Within DFT (PBE), HfSiGe2 [P-4m2, No. 115] is found to have a ρ of 5.782 g/cm^3, a mean nearest-neighbour distance of 2.497 angstrom, a cell parameter a of 4.023 angstrom, a c lattice constant of 6.245 angstrom and an average distance from the Hf site to its 4 nearest neighbors of 2.656 angstrom.
Within rev-vdW-DF2, Ge3C5 [Cm] is found to have a cell parameter a of 12.20 angstrom, a lattice parameter b of 3.119 angstrom, a c lattice constant of 5.376 angstrom, a ρ of 4.527 g/cm^3, a mean nearest-neighbour distance of 1.619 angstrom and an angle between the a and c axes of the conventional cell of 94.54 degrees.
SnSiO4 [P21, No. 4] was studied in rigid-ion Morse (force field) (remark: doubtful: it relaxed to a cell whose proportions differ from the given one's by over 8%), where its bulk modulus K equals 23 GPa.
double perovskite La2CrFeO6 [R-3, No. 148] was studied in DFT (PBE) (remark: not the ground state), where its formation energy from the elements equals -2.58 eV atom⁻¹.
Within DFT (PBEsol), HZO (HfZrO4) [Cmmm, No. 65] is found to have a cell parameter a of 6.827 angstrom, a lattice parameter b of 6.842 angstrom, a c lattice constant of 3.220 angstrom, a ρ of 7.368 g/cm^3 and a mean nearest-neighbour distance of 2.080 angstrom.
CsAu [Pm-3m] (-1.5% uniaxial strain along [111]) was studied in DFT (PBE), where its atomic volume equals 41.5 Å³/atom. When unstrained CsAu (Pm-3m) is measured, the volume is 38.60 Å³/atom (293 K, diffraction).
Within DFT (PBEsol), GeSi5N8 [Pm, No. 6] (shear strain of +3.38% between the [001] and [010] directions) is found to have a harmonic average of the effective mass of holes over crystal directions of 1.026 m_0.
A two-dimensional crystal of tungsten disulfide (WS2) was studied in DFT (PBE), where its E_vac − E_VBM equals 5.72 eV.
ZrPtSe4 [P2/c] (+1% biaxial strain in the (100) plane, other dimensions held) was studied in PBE+D3(BJ), where its lowest Γ-point phonon frequency excluding acoustic modes (imaginary reported as negative) equals -46.58 cm-1.
La2Sn [P63/mmc, No. 194] was studied in DFT (PBE), where its elastic stiffness c33 equals 81.71 GPa and its elastic stiffness c44 equals 21.88 GPa.
Within DFT (PBEsol), InGa4ScN6 [Cm] (on the lattice of InGa4AlN6) (remark: doubtful) is found to have a harmonic average of the effective mass of holes over crystal directions of 0.550 m_0.
Within r2SCAN meta-GGA, NaLiAg2In4S8 [C2] (+4.5% biaxial strain in the (001) plane, other dimensions held) is found to have an effective mass of electrons of 0.21 m_0.
ZrTe [P-6m2] was studied in optB86b-vdW (remark: doubtful), where its density of states within about 0.2 eV of the Fermi energy equals 0.138 states/eV per atom.
Ba2F3Cl [R3m] (on the lattice of Sr2F3Cl) was studied in r2SCAN meta-GGA, where its computed Eg equals 6.56 eV.
Within DFT (PBEsol), Li8HfO6 [R-3, No. 148] (at 9 GPa) is found to have a computed Eg of 5.56 eV.
Hg4TeSe2S [P-42m, No. 111] was studied in PET-OMat-S+D3(BJ) (machine-learned potential), where its atomic volume equals 30.0 Å³/atom.
Within DFT (PBEsol), hcp Ag [P63/mmc] is found to have an atomic volume of 16.6 Å³/atom. Experimentally, it has a volume of 17.81 Å³/atom (diffraction).
FeB4 [Pnnm] was studied in SCAN, where its density of states within about 0.2 eV of the Fermi energy equals 0.292 states/eV per atom.
Within LAK, TaNbP2 [P3m1, No. 156] (remark: doubtful: it includes the strain energy of another functional's geometry) is found to have a formation energy from the elements of -0.55 eV atom⁻¹.
Within PET-OMat-S+D3(BJ) (machine-learned potential), Y4Sb2Te3 [P-43m, No. 215] is found to have a formation energy from the elements of -0.68 eV atom⁻¹.
SiGe [C2/c] (at 2 GPa) was studied in DFT (PBE), where its harmonic average of the effective mass of holes over crystal directions equals 0.148 m_0.
Within r2SCAN+rVV10, InAlO3 [R3m] is found to have a computed smallest valence-to-conduction band gap at the same k-point of 2.831 eV.
Within DFT-LDA, LiSbTe2 [C2, No. 5] is found to have a formation energy from the elements of -0.43 eV atom⁻¹.
Within DFT (PBE), LuNbTe2 [P-3m1] is found to have a ρ of 8.985 g/cm^3, a mean nearest-neighbour distance of 2.893 angstrom, a cell parameter a of 3.755 angstrom, a c lattice constant of 7.916 angstrom and an average distance from the Lu site to its 12 nearest neighbors of 3.390 angstrom.